Simulation summary

[GGA-PBEsol] Mg₄S₂SeTe in Amm2: atomic volume = 25.9 Å3/atom
[HSE] Ca₃IrC₄ in C2/m: atomic volume = 16.2 Å3/atom
[HSE] Y₂ZrN₃ in C2/m: atomic volume = 13.4 Å3/atom
[HISS] CaAgInSi₂ in I4̄m2: atomic volume = 20.9 Å3/atom
[r2SCAN+rVV10] MoNbAl₂ in P4/mmm: atomic volume = 15.8 Å3/atom
[MACE-MPA-0 (machine-learned potential)] Au₆Sn₂Bi₃Sb in Amm2: atomic volume = 25.3 Å3/atom
[TM] Pb₂Be₂SSe₃ in P3m1: atomic volume = 24.2 Å3/atom
[MACE-MPA-0 (machine-learned potential)] Mn₄HgSTe₄ in R3m (remark: not the ground state): atomic volume = 31.7 Å3/atom
[optB86b-vdW] Ti4TaCo3 in P4/mmm, +1.6% uniaxial strain along [110]: atomic volume = 14.0 Å3/atom
[HSE] TaTi₃Sb₂P₂ in P3m1: atomic volume = 17.8 Å3/atom
[r2SCAN+D3(BJ)] BiSbSTe2 in Cm, -2% uniaxial strain along [010]: atomic volume = 30.6 Å3/atom
[r²SCAN] LiNbO3-type magnesium titanate in R3c, +2% [112̄0] uniaxial strain: atomic volume = 10.3 Å3/atom [measured: unstrained MgTiO3 (R-3): volume 10.25 Å³/atom (diffraction)]
[MACE-MPA-0 (machine-learned potential)] Sn8GeSi in I-4: atomic volume = 32.5 Å3/atom
[HSE] Rh2GaB2 in I4/mmm: atomic volume = 11.0 Å3/atom
[HSE] Zr₂AuGa in Pmmm: atomic volume = 19.1 Å3/atom
[r²SCAN] Li2Ta2SeS3 in P3m1: atomic volume = 16.2 Å3/atom